First-principles data

## MnCo2In3 in P4/mmm
r²SCAN results
remark: doubtful
atomic volume: 16 A^3/atom

## cubic ZrN, (111) plane strained biaxially by -1.6%
HSE results
computed energy gap: 0.0 eV
expt.: unstrained ZrN (Fm-3m): band gap 0 eV (a metal, no gap)